Calculated properties

When strontium zinc tungstate (Fm-3m) (P = 2 GPa) is calculated with DFT (LDA), the theoretical band gap is 2.8 eV.

When Mg<sub>3</sub>SeTe<sub>2</sub> (Imm2) is calculated with HSE06+D3(BJ), the theoretical band gap is 3.0 eV.

We ran r²SCAN+rVV10 on Li6Hf2S7 (C2/c) and found that its theoretical band gap is 2.2 eV.

We ran HSEsol on LuScSi2O7 (C2) (+1.8% shear strain between [010] and [001]) and found that its theoretical band gap is 6.6 eV.

We ran DFT-r2SCAN on CrWB2 (Amm2) (+2.4% biaxial strain in the (100) plane) and found that its theoretical band gap is 0.0 eV.

When Ti<sub>2</sub>AlRuO<sub>6</sub> (R3) is calculated with DFT-PBE, the theoretical band gap is 0.0 eV.

When LiAgSb2O6 (R32) is calculated with HSE06@PBE (remark: doubtful: the step to a band edge, which was taken from another method's bands, may not hold here), the theoretical band gap is 1.3 eV.

When VCo3N (Pm-3m) (+0.5% biaxial strain in the (001) plane) is calculated with RPBE, the theoretical band gap is 0.0 eV.

When In<sub>3</sub>GaTe<sub>2</sub>Se<sub>2</sub> (F222) is calculated with HSEsol, the theoretical band gap is 0.4 eV.

We ran GFN1-xTB (tight binding) on SnSi<sub>5</sub>C<sub>2</sub> (Cm) and found that its theoretical band gap is 0.0 eV.

We ran B3LYP on In<sub>3</sub>AlAs<sub>4</sub> (P3m1) and found that its theoretical band gap is 1.2 eV.

When Pb<sub>2</sub>SSe (P4/nmm) is calculated with HSE06@PBE, the theoretical band gap is 0.7 eV. As measured, PbS0.5Se0.5 (alloy, Fm-3m) has a band gap of 0.33 eV (300 K).